{"formula": "CaCoNiP2", "sg": "I-4m2", "xc": "optB86b-vdW", "DOS within ~0.2 eV of E_F [states/eV per atom]": 0.720, "near-E_F spin polarization [%]": -27.72, "maximum local spin moment [μ_B]": 0.492}
{"formula": "AgBiO2", "sg": "R-3m", "case": "+1.5% biaxial strain in the (0001) plane", "xc": "PET-MAD-S 1.6+D3(BJ) (machine-learned potential)", "strain energy per atom [meV per atom]": 3.013, "avg. in-plane stress (+ = tension) [GPa]": 1.752}
{"formula": "HfZrN2", "sg": "P-6m2", "xc": "vdW-DF-C09", "V/N [Å^3/atom]": 11.7}
{"formula": "CO2 (carbon dioxide)", "sg": "Ima2", "case": "-2% biaxial strain in the (010) plane", "xc": "GGA-PBEsol", "maximum first-shell bond length around carbon [Å]": 1.403, "out-of-plane strain ε_⊥ for the (010) orientation [%]": 2.681}
{"formula": "LuSi2TaO8", "sg": "I-4", "case": "+2.4% biaxial strain in the (001) plane", "xc": "MACE-MPA-0+D3(BJ) (machine-learned potential)", "V/N [Å^3/atom]": 10.1}
{"formula": "HfTi3N2", "sg": "Amm2", "xc": "PET-OMAD-S (machine-learned potential)", "V/N [Å^3/atom]": 12.8}
{"formula": "TiCo2NiSi2", "sg": "Pmc21", "case": "-1.5% uniaxial strain along [100]", "xc": "GGA-PBE", "calculated band gap [eV]": 0.00}
{"formula": "Cu2ZnHfSe4", "sg": "I-42m", "xc": "PET-MAD-S 1.6 (machine-learned potential)", "remark": "without LO-TO splitting", "highest-frequency Γ mode without LO–TO splitting [1/cm]": 236}
{"formula": "Mg3Ir", "sg": "P63/mmc", "xc": "r2SCAN meta-GGA", "lattice parameter a [Å]": 4.544, "unit-cell parameter c [Å]": 8.204, "theoretical density [g/cm^3]": 6.003, "average distance from each atom to its closest neighbor [Å]": 2.657, "observed": "a = 4.549, c = 8.229 Å (diffraction)"}
{"formula": "Co3NiSiGe", "sg": "P3m1", "xc": "SevenNet-0 (machine-learned potential)", "modulus of rigidity (Hill average) [GPa]": 24.55, "E_VRH [GPa]": 70.66, "C11 [GPa]": 272.7, "C12 [GPa]": 209.4, "C13 [GPa]": 122.9, "C33 [GPa]": 292.0}
{"formula": "Fe2NiPtB4", "sg": "Pm", "case": "-1% biaxial strain in the (001) plane", "xc": "SevenNet-l3i5 (machine-learned potential)", "V/N [Å^3/atom]": 8.9}
{"formula": "PbCd4Se5", "sg": "C2/m", "xc": "r2SCAN meta-GGA", "average of the 6 shortest interatomic distances from the Se site [Å]": 2.892}
{"formula": "fcc copper", "xc": "GGA-PBE", "V/N [Å^3/atom]": 11.9, "observed": "volume = 11.81 Å³/atom (diffraction)"}
{"formula": "Ag2InSb", "sg": "P4/mmm", "xc": "r2SCAN meta-GGA", "calculated band gap [eV]": 0.00}
{"formula": "wurtzite indium antimonide", "sg": "P6_3mc", "case": "+2.4% biaxial strain in the (11-20) plane", "xc": "GGA-PBE", "wavenumber of the lowest-lying optical phonon at the Brillouin zone centre (negative if imaginary) [1/cm]": 32.42}
{"formula": "PtPdNi2Ge4", "sg": "Pm", "case": "-3.6% uniaxial strain along [010]", "xc": "PET-OMat-S (machine-learned potential)", "V/N [Å^3/atom]": 15.2}